First-principles data

Formula & Space group & System & experimental value & Method & Result \\
\hline
MgSnSTe & R3m & (11-20) surface, 14.2 Å film & - & PBE & calculated band gap 0.97 eV \\
CsCl-type MgTl & - & Tl_i (q = 0), 32-atom simulation cell & - & PBEsol & largest shift of a host atom 0.863 Å \\
O2 Si1 & Cc, monoclinic & - & a = 18.54, b = 4.99, c = 23.83 Å (X-ray diffraction, on the paper's own axes), density 2.27 g/cm³ (low tridymite (monoclinic), 293 K) & PBE & lattice constant a 5.102 Å; lattice constant b 8.784 Å; lattice constant c 8.421 Å; density 2.116 g/cm³; mean distance to the nearest neighbour 1.622 Å; β of the conventional cell 91.39 ° \\
S3 Sn2 Te1 & P3m1, trigonal & - & - & PBE+D3(BJ) & density of states within about 0.4 eV of the Fermi level 0.264 states/eV per atom \\